DFT results

At the SevenNet-0 (machine-learned potential) level, a sheet of Ge₂SSe (remark: doubtful: it relaxed to a cell whose proportions differ from the given one's by over 8%) shows an average in-plane Young's modulus of the sheet of 8.94 N/m.
At the DFT (PBE) level, NaLaTi₂O₆ (sodium lanthanum titanate) (space group I-42m) (+2.4% (100) biaxial strain) shows an atomic volume of 12.1 Å³ per atom.
Experimentally, LiCoO2 (R-3m) has a volume of 8.04 Å³/atom (298 K, diffraction). According to MACE-MPA-0 (machine-learned potential), layered lithium cobalt dioxide (space group R-3m) has an atomic volume of 8.5 Å³ per atom.
At the DFT (PBEsol) level, PtNi₃PbSi (space group P3m1) (at the lattice parameters of PtNi₃GeSi) shows a near-Fermi-level density of states (DOS, window half-width ≈ 0.4 eV) of 0.485 states/eV per atom.
At the PET-OMAD-S (machine-learned potential) level, Bi (elemental bismuth) (space group I4₁/amd) shows a lowest q = 0 optical phonon frequency ν_opt (minus sign if imaginary) of 29.44 cm-1.
At the SCAN level, TaVN₂ (space group P4/mmm) (remark: doubtful) shows a near-Fermi-level density of states (DOS, window half-width ≈ 0.2 eV) of 0.670 states/eV per atom.
According to DFT (PBE), Sc₂GaAlN₄ (space group C2/m) has a lowest q = 0 optical phonon frequency ν_opt (minus sign if imaginary) of 137.3 cm-1.
At the PET-OMat-S (machine-learned potential) level, NaLiNb₂O₆ (space group R3) (shear strain of +4.5% between the [0001] and [11-20] directions) shows a strain energy per atom of 1.561 meV atom⁻¹ and a τ of 0.878 GPa.